Simulation summary

Q: What does DFT-r2SCAN give for tetragonal calcium titanate perovskite (remark: has imaginary modes)?
A: The electronic permittivity is 5.65, the refractive index is 2.38, the birefringence is 0.010, the reflectance below the gap is 0.166, the electronic polarisability is 8.11 Å³ per formula unit and the highest polar longitudinal frequency is 814 cm-1.
In experiments on CaTiO3 (Pnma), the electronic permittivity is 5.7 (single crystal, infrared reflectivity fit). In experiments on CaTiO3 (perovskite, Pnma), the refractive index is 2.3. In experiments on CaTiO3 (perovskite, orthorhombic, Pnma), the size of the birefringence is 0.002 (single crystal, at 589 nm).

Q: What does DFT-r2SCAN give for YWN<sub>3</sub> (space group Cmcm, #63)?
A: The volume is 14 Å³/atom.

Task: estimate the r²SCAN+rVV10 result for CrSBr (chromium sulfide bromide) (space group Pmmn, #59) (evaluated at temperature T = 300 K).
Answer: cubic forces at classical thermal displacements percent of harmonic 16, four phonon percent of heat carrying phonons scattering 10 and tunnelling percent of conductivity 1

Q: What does r²SCAN+U give for NiGeSbO<sub>6</sub> (space group P-31c, #163) (remark: may be too low, without LO-TO splitting)?
A: The highest phonon frequency is 727 cm-1.